Computed values

We ran SOGGA on TaNi2B4 (space group Immm) (external pressure of 3 GPa) and found that its cell volume per atom is 8.4 Å^3/atom. When RbFeSe2 (space group C2/c) is calculated with SCAN0, the maximum spin magnetic moment on a single atom is 3.690 μB. Experimentally, it has an ordered moment of 2.66 μB (for Fe, moment perpendicular to chain). When TlAlPAs (space group I41md) is calculated with PET-MAD-S 1.6 (machine-learned potential), the ΔE_f is 0.00 eV/atom. We ran PBEsol on greenockite (CdS) (+1% uniaxial deformation along [1-100], cell otherwise fixed) and found that its electron effective mass m* is 0.12 m₀. Experimentally, unstrained CdS (P63mc) has an electron mass of 0.2 m_e (300 K). We ran r2SCAN+rVV10 on WSbBi (space group I4/mmm) (+1.6% axial strain in the [001] direction) and found that its DOS within ~0.2 eV of E_F is 0.393 states/eV per atom, its ΔE vs. the undeformed cell is 0.866 meV atom⁻¹ and its tension-positive uniaxial stress is 0.854 GPa. When Pt3Se4 (space group R-3m) (external pressure of 1 GPa) is calculated with PET-OMat-S (machine-learned potential), the cell volume per atom is 20.6 Å^3/atom. We ran PBEsol on FeRuAu2O8 (space group I-4) and found that its cell volume per atom is 12.0 Å^3/atom. When B1 RbCl is calculated with vdW-DF2, the cell volume per atom is 36.2 Å^3/atom. In the lab, RbCl (Fm-3m) shows a volume of 35.60 Å³/atom (diffraction). When Ba3Bi4O9 (space group R32) is calculated with HSE06, the computed energy gap is 2.30 eV. When Ag2CdSiS2Se2 (space group C2) (+1.6% biaxial strain in the (001) plane) is calculated with PBEsol+D3(BJ), the electron effective mass m* is 0.14 m₀. We ran WC on WAu4 (space group I4/m) and found that its DOS within ~0.2 eV of E_F is 0.973 states/eV per atom. When CS2 (space group Pa-3) (-0.8% (001) biaxial strain) is calculated with HSE06+D3, the computed direct gap E_g,dir is 4.452 eV, the ΔE vs. the undeformed cell is 0.126 meV atom⁻¹ and the half-trace of the in-plane stress tensor (compression negative) is -0.024 GPa.